PBE+D3 gives CaCl2-type CaBr<sub>2</sub> an enthalpy of formation of -2.07 eV atom⁻¹. Experimentally, it has a formation enthalpy of -682.8 kJ/mol.
DFT-PBE gives orthorhombic GdMnO<sub>3</sub> an enthalpy of formation of -2.60 eV atom⁻¹.
revPBE+D3 gives rhombohedral Sb2Te3 in R-3m an orientation-averaged shear modulus G of 29.4 GPa, a tensile modulus (isotropic) of 72.4 GPa, an isotropic Poisson's ratio of 0.230, a c<sub>11</sub> of 88.6 GPa, a c<sub>12</sub> of 18.5 GPa and a c<sub>13</sub> of 32.0 GPa. Experiment gives Sb2Te3 (R-3m) a shear modulus of 18 GPa (polycrystal, 300 K, resonant ultrasound) and a Young's modulus of 45 GPa (polycrystal, 300 K, resonant ultrasound).
r2SCANh gives half-Heusler GdPdBi a lattice constant a of 6.719 angstrom. In experiments on it, a = 6.691 Å (300 K, powder X-ray diffraction).
revTPSS gives MnB<sub>4</sub> in P2<sub>1</sub>/c an orientation-averaged shear modulus G of 252 GPa, a tensile modulus (isotropic) of 586 GPa, an isotropic Poisson's ratio of 0.165, a c<sub>11</sub> of 552 GPa, a c<sub>12</sub> of 93.2 GPa and a c<sub>13</sub> of 117 GPa.
optB86b-vdW gives beta-FeB in Pnma a total magnetic moment per atom of 0.57 μB per atom. Experimentally, FeB (Pnma) has a saturation moment per atom of 0.55 μB (beta-FeB type, 4 K, magnetometry).
B3LYP gives 1:2 ordered perovskite Ba<sub>3</sub>MgTa<sub>2</sub>O<sub>9</sub> (on the r2SCAN structure) a calculated energy band gap of 5.25 eV.
DFT-HSE06 predicts that D023 ZrAl<sub>3</sub> has a lattice constant a of 3.994 angstrom and a cell length c of 17.276 angstrom. In the lab, it shows a = 4.01, c = 17.3 Å (D0_23).